At the DFT-LDA level, Cs2F6Ti [P-3m1, No. 164] shows a volume of 17 Å³ per atom. When it is measured, the volume is 18.59 Å³/atom (295 K, diffraction).
According to MACE-MPA-0 (machine-learned potential), CN2Nb2Zr [I4/mmm, No. 139] has a volume of 12 Å³ per atom.
According to DFT (PBE), LaNbO4 [I41/a] has a volume of 14 Å³ per atom. In experiments on LaNbO4 (C2/c), the volume is 13.95 Å³/atom (diffraction).
At the SevenNet-l3i5 (machine-learned potential) level, AsFeMn [P-62m, No. 189] shows a volume of 13 Å³ per atom. When it is measured, the volume is 13.38 Å³/atom (diffraction).
At the MACE-MPA-0 (machine-learned potential) level, Fe4Ni3 [C2/m, No. 12] shows a volume of 12 Å³ per atom.
According to DFT (PBEsol), AsMo [I4_1md, No. 109] has a volume of 16 Å³ per atom.
At the DFT (PBEsol) level, GeSnV [Fdd2, No. 43] shows a volume of 17 Å³ per atom.
At the DFT (PBEsol) level, α-H2Mg [P4_2/mnm, No. 136] shows a volume of 10 Å³ per atom. Experimentally, it has a volume of 10.27 Å³/atom (diffraction).
According to DFT (PBEsol), Hg3S2Te2Zn [Cm, No. 8] has a volume of 28 Å³ per atom.
At the PBE+D3(BJ) level, TaAsCl [R3m] shows a volume of 19 Å³ per atom.
According to DFT (PBE), D019 CdMg3 has a volume of 22 Å³ per atom.
At the PET-OMat-S (machine-learned potential) level, Co6TaTi [P4/mmm, No. 123] shows a volume of 12 Å³ per atom.